In5GaTeSe5 (Cm) was studied in HISS, where its calculated smallest direct gap equals 1.472 eV and its hole mass (harmonic mean over directions) equals 0.306 m_e.
A sheet of Hf4SSe6Te (Cm) (1 layer) was studied in r2SCAN+D3(BJ), where its calculated smallest direct gap equals 0.610 eV.
A (001) slab of rocksalt PbPo (13.1 Å thin film) was studied in HSE12s, where its calculated smallest direct gap equals 1.092 eV.
CsLi2Sb (Pmmn, No. 59) was studied in HISS+SOC, where its calculated smallest direct gap equals 1.542 eV.
Within HISS, a (010) slab of Pb4O2SBr2 (C2/m, No. 12) (4.1 Å thin film) is found to have a calculated smallest direct gap of 3.429 eV.
Within HSE06, the (010) surface of Pb2HgS2I2 (C2/m) (11.1 Å film) is found to have a calculated smallest direct gap of 3.038 eV.
Within GLLB-SC, a sheet of AsSe2 (C2/m, No. 12) (layer count 2) is found to have a calculated smallest direct gap of 1.917 eV.
Within r2SCAN+rVV10, a (110) slab of K2GeF6 (Fm-3m, No. 225) (11.6 Å thin film) is found to have a calculated smallest direct gap of 7.246 eV.
A (100) slab of HgZn2SSe2 (I-4m2, No. 119) (4.0 Å thin film) was studied in N12-SX, where its calculated smallest direct gap equals 2.534 eV.
The (001) surface of CsTeSe3 (P21/c) (19.6 Å film) was studied in v2-sregTM, where its calculated smallest direct gap equals 1.088 eV.
Ca2N2S (C2/c, No. 15) was studied in HSE06 (remark: doubtful), where its calculated smallest direct gap equals 0.722 eV.
PbO (P6_3mc, No. 186) was studied in LDA, where its calculated smallest direct gap equals 1.881 eV. Experiment gives PbO (P4/nmm) a smallest direct gap of 2.84 eV (300 K, optical absorption).
Within rev-vdW-DF2, a (11-20) slab of YSeF (P6_3/mmc, No. 194) (3.9 Å thin film) is found to have a calculated smallest direct gap of 1.468 eV.
A (100) slab of Cu2InAlSe4 (I-42m, No. 121) (8.5 Å thin film) was studied in HSE06, where its calculated smallest direct gap equals 1.255 eV.
ordered AlP0.2Sb0.8 (R3m, No. 160) was studied in N12, where its calculated smallest direct gap equals 0.418 eV.
A (100) slab of CsSrCl3 (P4/mbm, No. 127) (11.6 Å thin film) was studied in HSE06, where its calculated smallest direct gap equals 5.934 eV.
Within HSEsol+SOC, the (11-20) surface of BaSiF6 (R-3m) (3.6 Å film) is found to have a calculated smallest direct gap of 8.564 eV.
MgCd3S3Se (Cm, No. 8) was studied in PBEsol, where its calculated smallest direct gap equals 1.182 eV.
Within r2SCAN, a (001) slab of Na3Ca2BiO6 (Fddd, No. 70) (14.9 Å thin film) is found to have a calculated smallest direct gap of 2.045 eV.
MgPb4S4Se (Imm2) was studied in revTPSS, where its calculated smallest direct gap equals 0.754 eV.
Within HSE06, a (010) slab of Sc5GaN6 (C2/m, No. 12) (9.4 Å thin film) is found to have a calculated smallest direct gap of 2.152 eV.
A (100) slab of Ga4NPAs2 (I-42m, No. 121) (5.3 Å thin film) was studied in r2SCAN, where its calculated smallest direct gap equals 0.565 eV.
Rb2CuAuCl2Br4 (I4/mmm, No. 139) was studied in HSE06, where its calculated smallest direct gap equals 0.862 eV and its hole mass (harmonic mean over directions) equals 0.283 m_e.
Within r2SCAN+D3(BJ), RhClI2 (C2/m) is found to have a calculated smallest direct gap of 1.205 eV.